DFT results

According to PET-OMAD-S (machine-learned potential), Ga7BAs8 (Pm) (remark: without LO-TO splitting) has a top zone-centre optical mode of 550 cm-1. In the lab, unstrained CdTe (F-43m) shows a highest zone-centre phonon of 141 cm⁻¹ (Raman scattering). At the Stillinger-Weber (force field) level, CdTe (-1% isotropic strain within the (110) plane) (remark: without LO-TO splitting) shows a top zone-centre optical mode of 172 cm-1. At the MACE-MPA-0 (machine-learned potential) level, Al2AsSb (P-4m2) (remark: without LO-TO splitting) shows a top zone-centre optical mode of 310 cm-1. Experimentally, unstrained MgO (rocksalt, Fm-3m) has a highest zone-centre phonon of 401 cm⁻¹ (powder, IR absorption). At the PBE level, MgO (+0.8% isotropic strain within the (111) plane) (remark: without LO-TO splitting) shows a top zone-centre optical mode of 360 cm-1. According to PET-OMat-S (machine-learned potential), W3Mo2Si10 (C2/m) (remark: without LO-TO splitting) has a top zone-centre optical mode of 429 cm-1. As measured, NbC (Fm-3m) has a zone-centre TO phonon of 17 THz (zone-centre optical mode, TO and LO not distinguished). According to rev-vdW-DF2, rock salt NbC (remark: without LO-TO splitting) has a top zone-centre optical mode of 518 cm-1. According to Stillinger-Weber (force field), Hg5Se2Te3 (R3m) (remark: without LO-TO splitting) has a top zone-centre optical mode of 205 cm-1. According to r²SCAN, Mg2ZnO3 (P-3m1) (-1.2% [0001] uniaxial strain) (remark: without LO-TO splitting) has a top zone-centre optical mode of 639 cm-1. In experiments on ZnTe (zinc blende, F-43m), the highest zone-centre phonon is 177 cm⁻¹ (single crystal, 300 K, off-resonance Raman). At the PBEsol level, hexagonal ZnTe (P63mc) (remark: without LO-TO splitting) shows a top zone-centre optical mode of 184 cm-1. When NaH (Fm-3m) is measured, the highest zone-centre phonon is 500.3 cm⁻¹ (powder, zone-centre TO phonon). According to PBE, NaH (Fm-3m) (remark: doubtful; without LO-TO splitting) has a top zone-centre optical mode of 535 cm-1. According to r²SCAN, ThSbSe (P4/nmm) (remark: without LO-TO splitting) has a top zone-centre optical mode of 169 cm-1. According to PBE, LiTl2InF6 (Fm-3m) (remark: without LO-TO splitting) has a top zone-centre optical mode of 451 cm-1. When GaN (P63mc) is measured, the highest zone-centre phonon is 692 cm⁻¹ (300 K, inelastic x-ray scattering). According to PBEsol, wurtzite GaN (P63mc) (remark: without LO-TO splitting) has a top zone-centre optical mode of 677 cm-1. At the MACE-MPA-0+D3(BJ) (machine-learned potential) level, ScInO3 (R3c) (remark: without LO-TO splitting) shows a top zone-centre optical mode of 623 cm-1. According to PBE, Na5CoSO2 (P4/mmm) (remark: without LO-TO splitting) has a top zone-centre optical mode of 730 cm-1. According to EAM (force field), PdPt (P4/mmm) (lattice fixed to that of NiPt) (remark: without LO-TO splitting) has a top zone-centre optical mode of 259 cm-1. At the EAM (force field) level, CoPd2Ni (P3m1) (remark: without LO-TO splitting) shows a top zone-centre optical mode of 276 cm-1. According to PBE, TiPt2Pd (P4mm) (lattice fixed to that of TiCo2Pd) (remark: without LO-TO splitting) has a top zone-centre optical mode of 320 cm-1. At the PBE level, WSiC2 (P63mc) (-2% isotropic strain within the (0001) plane) (remark: without LO-TO splitting) shows a top zone-centre optical mode of 816 cm-1. At the PET-OMat-S (machine-learned potential) level, Al4PAs3 (P-43m) (remark: without LO-TO splitting) shows a top zone-centre optical mode of 386 cm-1. According to LDA, TiSiO4 (Cmmm) (remark: without LO-TO splitting) has a top zone-centre optical mode of 872 cm-1. According to PET-OMat-S (machine-learned potential), GaAlN2 (Pmc21) (lattice fixed to that of InAlN2) (remark: without LO-TO splitting) has a top zone-centre optical mode of 574 cm-1. When PtS2 (P-3m1) is measured, the highest zone-centre phonon is 343 cm⁻¹ (film, Raman). According to r2SCAN+rVV10, PtS2 (P-3m1) (remark: doubtful: it relaxed to a cell whose proportions differ from the given one's by over 8%; without LO-TO splitting) has a top zone-centre optical mode of 344 cm-1. At the PBE+D3(BJ) level, GaAlAsSb (R3m) (-1% isotropic strain within the (0001) plane) (remark: without LO-TO splitting) shows a top zone-centre optical mode of 363 cm-1. At the PET-OMAD-S+D3(BJ) (machine-learned potential) level, a sheet of InGaS2 (remark: without LO-TO splitting) shows a top zone-centre optical mode of 329 cm-1. According to PBE+D3(BJ), PdBr2 (C2/c) (under +3.6% shear between [001] and [010]) (remark: without LO-TO splitting) has a top zone-centre optical mode of 260 cm-1. At the PET-OMAD-S (machine-learned potential) level, GaAl2Sb2As (P3m1) (+1% isotropic strain within the (10-10) plane) (remark: without LO-TO splitting) shows a top zone-centre optical mode of 338 cm-1. According to SevenNet-l3i5 (machine-learned potential), Ba2SrSn3O9 (P-3m1) (remark: without LO-TO splitting) has a top zone-centre optical mode of 709 cm-1. At the GFN1-xTB (tight binding) level, NbSi4C5 (P3m1) (remark: without LO-TO splitting) shows a top zone-centre optical mode of 808 cm-1. In experiments on BN (hexagonal layered (h-BN), P63/mmc) at ambient pressure, the highest zone-centre phonon is 1365 cm⁻¹ (powder, Raman spectroscopy). At the GFN1-xTB (tight binding) level, BN (Fmm2) (at 2 GPa) (remark: without LO-TO splitting) shows a top zone-centre optical mode of 1266 cm-1. At the r²SCAN level, InAl (R-3m) (remark: without LO-TO splitting) shows a top zone-centre optical mode of 204 cm-1. According to BLYP, a 2D sheet of InBr3 (remark: without LO-TO splitting) has a top zone-centre optical mode of 202 cm-1.